Simulation summary

SnZrSr₂O₆ [Amm2, #38], pressure: 2 GPa | PBEsol | volume 13.6 Å³/atom
Zr₂Nb₂N₃ [I4/mmm, #139], +3.6% uniaxial strain parallel to [110] | AM05 | volume 12.8 Å³/atom
Pt₂Si [P-62m, #189] | PBE | volume 14.9 Å³/atom; vs observed: Pt2Si (I4/mmm): volume = 15.49 Å³/atom (diffraction)
spinel In₂CdO₄ [Fd-3m, #227] | PBEsol | volume 13.9 Å³/atom; vs observed: volume = 13.75 Å³/atom (diffraction)
PbMg₂P₂ [P-4m2, #115] | PBE | volume 22.3 Å³/atom
GaB5N4Sb2 [Amm2] | PBE+D3(BJ) | volume 12.6 Å³/atom
CuPO₂ [P4mm, #99] | PBEsol | volume 10.4 Å³/atom
BiK₂SbF₁₂ [Cmmm, #65], -1.5% uniaxial strain parallel to [100] | PBEsol | volume 17.6 Å³/atom
Ni₂CoIrSi₄ [Pm, #6] | PET-OMat-S (machine-learned potential) | volume 12.7 Å³/atom
BaTe2 [I4/mcm], +1% biaxial strain in the (001) plane | PET-OMAD-S (machine-learned potential) | volume 37.7 Å³/atom
AlB₃P₄ [Imm2, #44] | PBE+D3(BJ) | volume 16.8 Å³/atom
SnAsBr [P3m1, #156] | optB88-vdW | volume 29.0 Å³/atom
AuLi₂ [I4/mcm, #140] | LDA | volume 16.7 Å³/atom
PbGe [F-43m] | MS2 | volume 31.1 Å³/atom
NbP [I4₁md, #109], -3% (001) biaxial strain | PBE | volume 15.5 Å³/atom
Ge2SSe [Pmn21], -1.5% uniaxial strain along [100] | rev-vdW-DF2 | volume 22.3 Å³/atom